First-principles data

Formula; Symmetry; System; Method; Cell volume per atom [A^3/atom]; measured
HfTaIr2; Pm; -; SG4; 16.7; -
monoclinic tetrachloroplumbane; C2/c; external pressure of 1.5 GPa; MACE-MPA-0+D3(BJ) (machine-learned potential); 27.4; PbCl4 (C2/c) at ambient pressure: volume = 30.40 Å³/atom (150 K, diffraction)
monoclinic CaH4O2Br2; C2/m; -; r2SCAN; 19.2; -
orthorhombic HfNi2B2; Fmmm; -; HSE06; 10.1; -
orthorhombic Hf2TiRu3Fe3Si3; Imm2; -; r2SCAN; 13.2; -
cubic Zr4AlN3; Pm-3m; -; r2SCAN; 14.1; -
Ta2GaC MAX phase; -; -; MACE-MPA-0 (machine-learned potential); 14.4; -
hexagonal Sc3GaO; P63/mmc; -; r2SCAN; 16.6; -
tetragonal BaAu2O4; I41/a; -1.2% axial strain in the [001] direction; r2SCAN+D3(BJ)-ATM; 15.2; unstrained BaAu2O4 (I41/a): volume = 15.14 Å³/atom (diffraction)
LaYMn2Os2P4; C222; -; MACE-MPA-0 (machine-learned potential); 15.9; -
monoclinic zinc tungsten oxide; C2/c; -; r2SCAN+rVV10; 11.8; ZnWO4 (P2/c): volume = 11.03 Å³/atom (diffraction)
tetragonal Y2NiCuC; P4/mmm; -; HSE06; 17.7; -
SrIn4; I4/mmm; -; PBEsol; 28.4; -
LiCa4Ga3N6; Im-3m; -; SCAN; 16.0; -
monoclinic Ag2HgGeS3Te; Cm; -; r2SCAN; 25.0; -
tetragonal SrPdP; I41md; -1% axial strain in the [100] direction; PBEsol; 20.9; -
trigonal V2SiMoC4; P3m1; (0001) in-plane biaxial strain of -1.5%; BLYP; 12.0; -
orthorhombic Ca2VO3; Immm; -0.8% axial strain in the [010] direction; r2SCAN+D3(BJ); 12.0; -
monoclinic La4Rh4AgAu; C2/m; -; HSE06; 23.5; -
Pb5S4Se; R-3m; -; r2SCAN+rVV10; 26.7; -
hexagonal Ti2Ge; P-62m; -; MACE-MPA-0 (machine-learned potential); 16.1; -
vacancy-ordered double perovskite cesium hexachloroplatinate(IV); -; external pressure of 1 GPa; PBEsol; 27.4; Cs2PtCl6 (Fm-3m) at ambient pressure: volume = 29.41 Å³/atom (diffraction)
Cd2Be3S2Te3; R3m; -; r2SCAN; 23.8; -
1T-PdSe2; P-3m1; -; LDA; 18.7; PdSe2 (Pbca): volume = 21.20 Å³/atom (diffraction)
cubic tricopper nitride; Pm-3m; -; MACE-MPA-0 (machine-learned potential); 13.9; volume = 13.87 Å³/atom (diffraction)
Pd3Ag; Pm-3m; -1.5% biaxial strain in the (001) plane; r2SCAN; 15.3; -
tetragonal LaZn4; I4/mmm; -; HSE12; 19.5; LaZn4 (Cmcm): volume = 20.01 Å³/atom (296 K, diffraction)
monoclinic MgLa2ZrO6; C2/m; -; r2SCAN; 13.2; -
monoclinic Si5C; Cm; -; PET-OMat-S (machine-learned potential); 16.9; -
trigonal In5AlAs2Sb4; P3m1; (0001) in-plane biaxial strain of -2%; MACE-MPA-0 (machine-learned potential); 31.8; -
chalcopyrite zinc tin nitride; -; (001) in-plane biaxial strain of -0.5%; PET-MAD-S 1.6 (machine-learned potential); 13.4; -
cubic Y2AgSn; Fm-3m; -; r2SCAN; 25.1; -